r²SCAN run on tetragonal HfTiRe (P4/nmm), (001)-oriented surface, slab: large finished: adsorption energy of F by r2SCAN = -2.648 eV
r²SCAN run on Hf7N8 (P-1), (1-20) surface finished: work function = 2.22 eV
r²SCAN run on Cr4Al (I4/m), (120) surface (remark: may be polar) finished: surface energy = 2.45 J/m2
r²SCAN run on trigonal LaCu3Se3 (P-31m) finished: density = 6.34 g/cm³, energy above competing phases = 36 meV/atom, cohesive energy = 4.23 eV/atom
RPBE run on bcc Co, (211)-oriented surface finished: surface energy = 1.87 J/m2; vs expt.: Co (phase not stated): mean surface energy 2.282 J/m² (high temperature, printed temperature unit doubtful)
the study of adsorption in BEEF-vdW (on RPBE's structures) run on Mo2RuB2 (Pnnm), (221) surface finished: spread of the adsorption energy of CO over BEEF-vdW's ensemble = 0.13 eV
r²SCAN run on orthorhombic Ca3Ga11 (Immm) finished: shear modulus = 16 GPa, Young's modulus = 44 GPa
HSE run on forsterite (Mg2SiO4) finished: calculated least direct gap = 6.73 eV; vs expt.: band gap 8.7 eV (forsterite, 300 K, normal-incidence specular reflectance)
r²SCAN run on Cs2MnS2 (Ibam), (010) surface finished: ionization energy = 2.62 eV
HSE run on tetragonal chalcocite (Cu2S) finished: calculated least direct gap = 1.95 eV; vs expt.: Cu2S (monoclinic low chalcocite, P21/c): smallest direct gap 1.28 eV (nanostructure, film, UV-visible reflectance)
r²SCAN run on orthorhombic LiAg7Cr8Hf8S32 (Fmm2) finished: energy of formation = -1.23 eV/atom
r²SCAN run on PbMgSnO3 (Pnma), no spin finished: density = 6.25 g/cm³, cohesive energy = 4.48 eV/atom
r2SCAN+rVV10 run on cubic Ta6ReAu (Pm-3), (201)-oriented surface finished: work function = 4.47 eV
a Pourbaix diagram (r2SCAN, with tabulated energies of ions and oxides) run on tetragonal Nb8Rh (I4/mmm), pH: 7 finished: driving force to decompose in water at pH 7 and 1.23 V = 8.23 eV per atom, share of its atoms other than O and H that dissolve or leave as gas at pH 7 and 1.23 V = 0.00 %, volume of the solids with oxygen that it turns into at pH 7 and 1.23 V, over its own = 2.4
r²SCAN run on hexagonal Na2Rh12Si7 (P-6) finished: density = 8.07 g/cm³, energy above competing phases = -14 meV/atom, cohesive energy = 5.51 eV/atom, states at Fermi level = 0.45 per eV per atom
GGA-PBEsol run on tetragonal CaPdIn5 (P4/mmm) finished: bulk modulus = 59 GPa
r2SCAN+rVV10 run on LiGaS2 (Pna21), (010) surface finished: ionization energy = 6.60 eV
r²SCAN run on monoclinic Bi7Ta3O18 (C2/m), (20-1)-oriented surface finished: ionization energy = 4.67 eV
r²SCAN run on monoclinic CuGaTeSe (Cc), (11-1)-oriented surface finished: surface energy = 0.42 J/m2
HSE run on cubic BaSrZrSnO6 (F-43m) finished: calculated band gap = 6.01 eV
r²SCAN run on inverse perovskite Sc3AlN finished: surface energy of the lowest termination of the easiest face = 1.30 J/m², work function of the lowest termination of the easiest face = 3.37 eV
band alignment in G0W0 (on r2SCAN's bands) run on CdGa4P4S (R3m), (11-20) surface finished: ionisation energy by G0W0 = 6.16 eV, electron affinity by G0W0 = 3.67 eV
r²SCAN run on orthorhombic Cd2ZnO3 (Imm2) finished: energy of formation = -1.31 eV/atom
r2SCAN+rVV10 run on tetragonal NaMgSb (P4/nmm) finished: shear modulus = 18 GPa, Young's modulus = 46 GPa
G0W0 with spin-orbit coupling run on triclinic Ba15SnTe8O40 (P1) finished: calculated band gap = 4.56 eV
r2SCAN+rVV10 run on orthorhombic Pd3S (Cmcm) finished: shear modulus = 44 GPa, Young's modulus = 120 GPa
r²SCAN run on rhombohedral Na2Ag2Zn15 (R-3m), neutral missing zinc atom finished: change of the net moment by a vacancy = 0.00 μB
r²SCAN run on rhombohedral TiNbC2 (R-3m) finished: density = 6.39 g/cm³, energy above competing phases = 7 meV/atom, cohesive energy = 7.43 eV/atom, states at Fermi level = 0.30 per eV per atom
r2SCAN+rVV10 run on orthorhombic Cu2ZnSiTe2S2 (Fmm2) finished: shear modulus = 31 GPa, Young's modulus = 80 GPa
r²SCAN run on orthorhombic HfTi2N4 (Cmcm), (001)-oriented surface finished: ionization energy = 5.49 eV
r2SCAN+rVV10 run on Sc5W2C7 (Cmmm) finished: bulk modulus = 187 GPa
r²SCAN run on orthorhombic Mn4FeGa (Cmmm) finished: net moment = 0.00 μB/atom